r2SCAN+rVV10 predicts that Heusler AlRu₂Nb has a V/N of 14.5 Å³ per atom. Experiment gives AlRu2Nb (Fm-3m) a volume of 14.43 Å³/atom (diffraction). PET-OMat-S+D3(BJ) (machine-learned potential) gives BaCa3O4 (P63/mmc) a V/N of 15.9 Å³ per atom. PBEsol predicts that CoNiGaHg (Pmmm) has a V/N of 13.3 Å³ per atom. r²SCAN predicts that monoclinic Mg₃BeTe₄ (Cm) (-0.5% uniaxial strain parallel to [010]) has a V/N of 30.7 Å³ per atom. LDA predicts that monoclinic HSbS₂ (C2/m) has a V/N of 19.2 Å³ per atom. LDA predicts that orthorhombic SnGaYAl (Pmmm) has a V/N of 20.4 Å³ per atom. PBEsol predicts that TeO3 (R-3c) (+1.6% biaxial strain in the (10-10) plane) has a V/N of 12.0 Å³ per atom. In experiments on unstrained TeO3 (R-3c), the volume is 11.35 Å³/atom (diffraction). PET-OMAD-S (machine-learned potential) predicts that LaInSe2 (P21/m) has a V/N of 26.0 Å³ per atom. PBEsol+D3(BJ) predicts that trigonal AlSiCN (P3m1) (under biaxial strain of -1.5% in the (112̄0) plane) has a V/N of 10.1 Å³ per atom. MACE-MPA-0 (machine-learned potential) gives tetragonal ZnRh₂Sc₃ (P4/mmm) a V/N of 17.4 Å³ per atom. r²SCAN predicts that tetragonal Sn₈Cu₂AuIn (I4/mmm) has a V/N of 25.0 Å³ per atom. WC gives wurtzite indium(III) phosphide (P6₃mc) (-0.75% uniaxial strain parallel to [11̄00]) a V/N of 25.2 Å³ per atom. As measured, unstrained InP (F-43m) has a volume of 25.41 Å³/atom (diffraction). PBEsol gives La2NiSi (R3m) a V/N of 21.4 Å³ per atom. r²SCAN predicts that hexagonal AlScGe (P6̄2m) has a V/N of 17.8 Å³ per atom. HSE06 predicts that chalcopyrite AgGaS2 (I-42d) has a V/N of 21.8 Å³ per atom. As measured, it has a volume of 21.15 Å³/atom (diffraction). PBEsol gives orthorhombic Ag₂O₃ (disilver trioxide) (Fdd2) a V/N of 12.4 Å³ per atom. Measurements on it find a volume of 12.36 Å³/atom (diffraction).